Calculated properties

Formula & Symmetry & Case & Functional & Remark & Maximum zone-center phonon frequency (no LO-TO splitting) [cm⁻¹] & observed \\
\hline
YGaN$_{2}$ & P3m1, no. 156 & - & LDA & without LO-TO splitting & 646 & - \\
WTe$_{2}$ & - & two-dimensional crystal & WC & without LO-TO splitting & 244 & - \\
Ta$_{2}$V$_{3}$C$_{5}$ & P-6m2, no. 187 & - & SevenNet-l3i5 (machine-learned potential) & without LO-TO splitting & 785 & - \\
WMoN2 & P-3m1 & - & PET-OMAD-S (machine-learned potential) & without LO-TO splitting & 629 & - \\
BiSb & R3m, no. 160 & - & PW91 & without LO-TO splitting & 124 & - \\
Pb$_{2}$TiSnO$_{6}$ & P4/mmm, no. 123 & - & SevenNet-l3i5 (machine-learned potential) & without LO-TO splitting & 733 & - \\
Mn2FeCo & Pmm2 & - & PET-OMat-S (machine-learned potential) & without LO-TO splitting & 279 & - \\
MoAl$_{2}$ & P4/mmm, no. 123 & - & GGA-PBE & without LO-TO splitting & 370 & - \\
purple plague (AuAl$_{2}$) & - & +1.5% [001] uniaxial strain & GGA-PBE & without LO-TO splitting & 256 & - \\
fluorite-type CoSi$_{2}$ & Fm-3m, no. 225 & - & SCAN & without LO-TO splitting & 345 & - \\
Cs$_{2}$K$_{3}$NaO$_{2}$Te & P-4m2, no. 115 & - & GGA-PBEsol & without LO-TO splitting & 415 & - \\
GaP & P6$_{3}$mc, no. 186 & lattice fixed to that of InP & BLYP & without LO-TO splitting & 251 & unstrained GaP (zincblende, F-43m): highest zone-centre phonon = 365 cm⁻¹ (quoted experimental phonon frequency) \\
Na$_{3}$ClI$_{2}$ & P-3m1, no. 164 & +3% biaxial strain parallel to (0001) & GGA-PBE & without LO-TO splitting & 170 & - \\
FeCo9 & P-6m2 & - & MEAM (force field) & without LO-TO splitting & 291 & - \\
antiperovskite Ca$_{3}$SbN & - & +2% [110] uniaxial strain & GGA-PBEsol & without LO-TO splitting & 329 & - \\
Al$_{2}$AsSb & P-4m2, no. 115 & +1% biaxial strain parallel to (001) & MACE-MPA-0 (machine-learned potential) & without LO-TO splitting & 305 & - \\